Q: What does r2SCANh give for Ba<sub>3</sub>Sc<sub>2</sub>WO<sub>9</sub> (space group P-3m1)?
A: The electronic contribution to the dielectric constant is 4.34, the frequency of the lowest Γ-point optical mode is 98 cm⁻¹ and the highest Γ-point phonon frequency including LO–TO splitting is 832 cm⁻¹.

Task: estimate the r2SCAN meta-GGA result for a Hf<sub>2</sub>CuGe<sub>2</sub>(31-1) slab (space group C2/m).
Answer: specific surface energy 1.62 J/m2

Q: What does r2SCAN meta-GGA give for the (10-12) surface of SnV2O6 (space group P-31m)?
A: The work function Φ is 5.70 eV.

Q: What does self-consistent phonons (a learned potential corrected by r2SCAN, on DFT's structure as the potential relaxed it when warm) give for Sc<sub>2</sub>SnP (space group P6<sub>3</sub>/mmc) (temperature: 300)?
A: The static ω<sub>min</sub> in the supercell (SCPH, r2SCAN-corrected ML potential, T = 300 K) is 28 cm⁻¹, the static frequency of the softest cell-doubling mode at 300 K (SCPH, r2SCAN-corrected potential) is 38 cm⁻¹, the static SCPH frequency of the lowest zone-center optical mode at 300 K using an r2SCAN-corrected MLIP is 61 cm⁻¹, the lattice anharmonicity σ for thermal plus zero-point displacements at 300 K by SCPH with an r2SCAN-corrected machine-learning force field is 0.24, the V(300 K) from SCPH with an ML potential corrected to r²SCAN is 21.97 Å^3/atom and the SCPH lattice vibrational free energy at 300 K (r2SCAN-corrected machine-learned force field) is -11.1 meV/atom.

Q: What does r2SCAN, harmonic give for BaZn<sub>2</sub>O<sub>3</sub> (space group Cmc2<sub>1</sub>)?
A: The lowest optical phonon frequency ω<sub>opt</sub>(Γ) in r2SCAN (< 0 if imaginary) is 63 cm⁻¹, the maximum Γ-point phonon frequency ω<sub>max</sub> (r²SCAN, no non-analytic term correction) is 580 cm⁻¹, the softest cell-doubling zone-boundary phonon in r2SCAN (imaginary frequencies given as negative) is -16 cm⁻¹, the r2SCAN most negative phonon frequency (0 if no imaginary modes) is -16 cm⁻¹ and the highest frequency in the r²SCAN phonon dispersion is 588 cm⁻¹.

Task: estimate the r2SCAN meta-GGA result for Ga<sub>2</sub>AlN<sub>3</sub> (space group Cmc2<sub>1</sub>) (temperature: 300, grain: 20).
Answer: lattice thermal conductivity along the c axis at 300 K (BTE, r2SCAN) 123.78 W/m-K

Task: estimate the Meep, on r2SCAN with the gap of HSE06 result for Ca<sub>3</sub>IrO<sub>6</sub> (space group P2<sub>1</sub>/c) (gap: HSE06, wavelength: 318, period: 87, width: 26, height: 131).
Answer: 318 nm extinction ratio as a wire-grid polarizer 17.5 dB and wire-grid transmittance T at λ = 318 nm 66 %

Q: What does r2SCAN+rVV10 give for a (110) slab of galena (PbS)?
A: The specific surface energy is 0.47 J/m2.

Task: estimate the r2SCAN meta-GGA result for Na<sub>6</sub>TeO<sub>6</sub> (space group P2<sub>1</sub>/c).
Answer: ε<sub>∞</sub> (r2SCAN) 2.83

Task: estimate the B3LYP result for Ruddlesden-Popper Ba<sub>2</sub>PbO<sub>4</sub> (space group I4/mmm).
Answer: static dielectric constant κ 34.7

Task: estimate the G0W0 with the Wannier-Mott model (from r2SCAN) result for SnB<sub>4</sub>S<sub>7</sub> (space group Pmn2<sub>1</sub>) (remark: estimated for the indirect exciton, with the direct one at 3.44 eV, and with the binding by the Wannier-Mott model).
Answer: calculated optical band gap (G0W0-BSE) 3.20 eV

Q: What does HSE06 hybrid DFT give for InSiS3 (space group P-31m)?
A: The calculated smallest direct gap is 2.93 eV.

Task: estimate the HSE06 hybrid DFT result for Rb<sub>2</sub>AgRhBr<sub>6</sub> (space group P-3m1).
Answer: calculated band gap 2.20 eV

Task: estimate the r2SCAN, from the Fermi surface result for Nb<sub>3</sub>Mo (space group Fm-3m).
Answer: average plasma frequency 8.55 eV

Q: What does r2SCAN meta-GGA give for Sr<sub>2</sub>IrO<sub>5</sub> (space group Pnma)?
A: The G-modulus is 56 GPa and the E is 142 GPa.

Q: What does r2SCAN+rVV10 give for K<sub>2</sub>Te<sub>3</sub> (space group Pnma)?
A: The cell volume per atom is 36.8 Å^3/atom.
Experimentally, it has a volume of 38.32 Å³/atom (diffraction).

Q: What does r2SCAN meta-GGA give for Al<sub>2</sub>Se<sub>5</sub> (space group C2/m)?
A: The calculated Kane parameter E<sub>p</sub> for the transition across the lowest direct bandgap is 0.00 eV.

Q: What does Boltzmann equation in PET-OMat, on a structure that the potential relaxed and DFT didn't give for ZrTiInN (space group P-3m1) (temperature: 300) (remark: without scattering by electrons or spins; metallic, and in good metals electrons carry most of the heat; the lattice part leaves out scattering by electrons, so may be too high)?
A: The lattice thermal conductivity κ<sub>b</sub> at 300 K from BTE calculations with an ML potential is 14.81 W/m-K and the phonon thermal conductivity along the c axis at 300 K from the BTE with an ML potential is 4.87 W/m-K.

Task: estimate the r2SCAN+rVV10 result for scheelite-type LaAsO<sub>4</sub>.
Answer: cell volume per atom 13.2 Å^3/atom

Task: estimate the r2SCAN+rVV10 result for MgBe<sub>2</sub>N<sub>2</sub> (space group P-3m1).
Answer: bulk modulus B<sub>0</sub> 200 GPa

Task: estimate the derived from AMSET without the carriers' screening of phonons (r2SCAN's bands fitted to HSE06's, with spin-orbit coupling), and from the phonons' Boltzmann equation (r2SCAN+rVV10) result for MgBe<sub>2</sub>Se<sub>3</sub> (space group Cc).
Answer: ZT_max (n-type, T = 900 K, κ<sub>ph</sub> scaled from 300 K) 0.165

Task: estimate the DFT (PBEsol) result for TaFeGe (space group Pnma).
Answer: ρ<sub>calc</sub> 12.46 g/cm^3, signed distance to the hull of all other phases (positive above) -46 meV/atom and N(E<sub>F</sub>) 0.82 per eV per atom

Task: estimate the r2SCAN meta-GGA result for Ruddlesden-Popper Sr2TiO4 (space group I4/mmm).
Answer: κ<sub>L</sub> along a at 300 K (BTE, r2SCAN) 6.54 W/m-K, lattice thermal conductivity along the b axis at 300 K (BTE, r2SCAN) 6.54 W/m-K, lattice thermal conductivity along the c axis at 300 K (BTE, r2SCAN) 4.99 W/m-K, phonon mean-free-path at a normalised accumulated thermal conductivity of 0.5 at 300 K (Peierls–Boltzmann equation, r²SCAN) 10.8 nm, average LTC at 300 K excluding isotope scattering, from r2SCAN Boltzmann transport calculations 6.04 W/m-K and four-phonon contribution to the total scattering rate of heat-carrying phonons at 300 K (BTE, r2SCAN) 11.4 %
In experiments on Sr2TiO4 (I4/mmm), the thermal conductivity is 2.9 W/(m K) (film, 200 nm, along c, 295 K, time-domain thermoreflectance).

Q: What does derived from AMSET without the carriers' screening of phonons (r2SCAN's bands fitted to HSE06's, with spin-orbit coupling), and from the phonons' Boltzmann equation (r2SCAN) give for BeZnSi<sub>2</sub>P<sub>4</sub> (space group I-4)?
A: The ZT_max (n-type, T = 600 K, κ<sub>ph</sub> scaled from 300 K) is 0.1591.